Simulation summary

According to PBE+D3(BJ), Bi2Se3 (Pnma, no. 62) ((100) biaxial strain, ε = +1%) has a lattice constant a of 11.55 Å, a lattice constant b of 4.161 Å, a lattice constant c of 11.54 Å, a density of 7.837 g/cm³, a mean distance to the nearest neighbour of 2.811 Å and a shortest distance from Bi to its first shell of neighbours of 2.754 Å. Experimentally, Bi2Se3 (Pnma) has a = 11.83, b = 4.09, c = 11.62 Å (diffraction, on the paper's own axes). Experimentally, unstrained Bi2Se3 (tetradymite, R-3m) has a density of 7.51 g/cm³. According to HSE06@PBE, Ca3PbF8 (P4/mmm) has a computed band gap of 6.0 eV. At the DFT-PBE level, BaCd2P2 (P-3m1, no. 164) ((0001) biaxial strain, ε = -1.6%) (remark: doubtful) shows a static dielectric constant of 23. At the DFT-PBE level, RuCoNi2Si8 (P2/m, no. 10) (-4.5% biaxial strain parallel to (001), zero out-of-plane strain) shows a mean distance to the nearest neighbour of 2.270 Å, a shortest distance from Si to its first shell of neighbours of 2.233 Å and a longest distance from Si to its first shell of neighbours of 2.948 Å. According to DFT-PBEsol, ScCoSi (Pnma) (-2.25% uniaxial strain along [100]) (remark: doubtful: the average over energy may be far from the value at the Fermi level itself, and can even change the other way) has a density of states within about 0.4 eV of the Fermi level of 0.543 states/eV per atom. According to DFT-PBEsol, ScPS4 (I-4) has a hole mass (harmonic mean over directions) of 1.052 m_e. According to PET-OMat-S (machine-learned potential), DyY (R-3m, no. 166) (remark: without LO-TO splitting) has a highest zone-center phonon frequency of 110 cm-1. According to PBE+D3(BJ), TiSnS3Se (P3m1, no. 156) has a formation energy of -0.7 eV/atom.